Q: What does HSE give for rhombohedral KCa$_2$InBr$_6$ (space group R3, no. 146)?
A: The mean atomic volume is 35.7 A^3/atom.

Q: What does HSE give for B11 TiAg (space group P4/nmm)?
A: The lowest ω$_{opt}$(Γ) (< 0 if imaginary) is 88.09 cm^-1.

Task: estimate the PET-OMat-S (machine-learned potential) result for NaInTe2 (space group P-3m1).
Answer: Voigt–Reuss–Hill shear modulus 10.40 GPa, E$_{VRH}$ 27.71 GPa, elastic stiffness coefficient c$_{11}$ 47.18 GPa, elastic stiffness coefficient c$_{12}$ 24.35 GPa, elastic stiffness coefficient c$_{13}$ 16.01 GPa and elastic stiffness coefficient c$_{33}$ 41.68 GPa

Task: estimate the r²SCAN result for cubic VPt$_2$Al (space group Fm$\bar{3}$m, no. 225).
Answer: n at 589 nm 1.708 and 193 nm extinction coefficient 2.090

Q: What does r²SCAN give for tetragonal Cd$_2$PbSSeTe (space group I4mm, no. 107) (remark: without LO-TO splitting)?
A: The ω$_{max}$(Γ) is 168 cm^-1.

Task: estimate the HISS result for BaCaS2 (space group P63/mmc) (remark: without LO-TO splitting).
Answer: ω$_{max}$(Γ) 320 cm^-1

Task: estimate the vdW-DF2 result for CdZn3Se3Te (space group R3m) (remark: without LO-TO splitting).
Answer: ω$_{max}$(Γ) 177 cm^-1

Q: What does MACE-MPA-0 (machine-learned potential) give for cubic ordered Zr$_{0.5}$Hf$_{0.5}$Zn$_2$ (space group F$\bar{4}$3m, no. 216)?
A: The bulk modulus B is 101 GPa.

Q: What does r²SCAN give for monoclinic ordered W$_{0.5}$Mo$_{0.5}$Ge$_2$ (space group C2/m, no. 12)?
A: The ρ(300 K) is 25.9 μΩ·cm.

Q: What does GGA-PBEsol give for trigonal SrAg$_2$O$_2$ (space group P$\bar{3}$m1, no. 164)?
A: The elastic stiffness coefficient c$_{33}$ is 119.5 GPa, the elastic stiffness coefficient c$_{44}$ is 35.51 GPa, the Poisson's ratio (Voigt–Reuss–Hill average) is 0.365, the longitudinal wave velocity of the polycrystalline aggregate is 4.340 km/s, the transverse acoustic velocity v$_T$ in polycrystalline form is 1.999 km/s and the Θ$_D$ (elastic) is 269.6 K.

Q: What does r²SCAN give for tetragonal In$_4$Ga$_3$AlSb$_8$ (space group P$\bar{4}$m2, no. 115) (remark: doubtful: the gap is so narrow that the bands may be inverted)?
A: The effective mass of electrons is 0.02 mₑ.

Task: estimate the GGA-PBEsol result for hexagonal Zr$_5$MoN$_6$ (space group P$\bar{6}$m2, no. 187).
Answer: bulk modulus B 276 GPa

Task: estimate the HSE result for Cu2Al2SeS3 (space group C2).
Answer: heat of formation -0.94 eV atom⁻¹

Q: What does PBE0-1/3 give for wurtz-stannite Ag$_2$CdSiS$_4$ (+3.6% shear strain between [010] and [100])?
A: The calculated minimum direct energy gap is 3.557 eV, the strain energy is 1.451 meV/atom and the τ$_{shear}$ is 0.577 GPa.
When unstrained Ag2CdSiS4 (Pmn21) is measured, the band gap is 2.56 eV (powder, diffuse reflectance).

Task: estimate the revM11 result for tetragonal La$_2$NbAsO$_8$ (space group I$\bar{4}$m2, no. 119) (+2% biaxial strain in the (100) plane).
Answer: calculated band gap E$_g$ 11.42 eV

Q: What does BEEF-vdW give for tetragonal AgCu$_5$ (space group P4/mmm, no. 123) (at 5 GPa)?
A: The mean atomic volume is 12.9 A^3/atom.

Task: estimate the vdW-DF2 result for La2RuAgC (space group P4/mmm).
Answer: heat of formation -0.45 eV atom⁻¹

Task: estimate the r2SCAN+rVV10 result for CoC2N2S2 (space group P-1).
Answer: net magnetic moment μ 0.00 μB per atom

Task: estimate the HISS result for tetragonal ZnGa$_2$Se$_4$ (space group P$\bar{4}$2m, no. 111).
Answer: lowest ω$_{opt}$(Γ) (< 0 if imaginary) 81.71 cm^-1

Task: estimate the rev-vdW-DF2 result for rhombohedral BaZn$_2$Sn (space group R$\bar{3}$m, no. 166).
Answer: mean atomic volume 28.2 A^3/atom

Q: What does GGA-PBEsol give for tetragonal CdIn$_2$SnN$_4$ (space group I$\bar{4}$2m, no. 121)?
A: The bulk modulus B is 133 GPa.

Task: estimate the GGA-PBEsol result for monoclinic AgZnGaSe$_3$ (space group Cm, no. 8).
Answer: mean atomic volume 23.7 A^3/atom

Q: What does PET-OMAD-S (machine-learned potential) give for monoclinic Ag$_{10}$InSn (space group C2/m, no. 12)?
A: The Voigt–Reuss–Hill shear modulus is 28.65 GPa, the E$_{VRH}$ is 78.43 GPa, the maximum phonon frequency at Γ (simulation cell) is 169.8 cm^-1, the mixing enthalpy with respect to Cmmm Ag$_5$Sn and Cmmm Ag$_5$In is 1.310 meV/atom, the Poisson's ratio (Voigt–Reuss–Hill average) is 0.369 and the longitudinal wave velocity of the polycrystalline aggregate is 3.642 km/s.

Task: estimate the LDA result for monoclinic NaAuS$_3$ (space group C2/c, no. 15) (remark: doubtful: it includes the strain energy of another functional's geometry).
Answer: heat of formation -0.36 eV atom⁻¹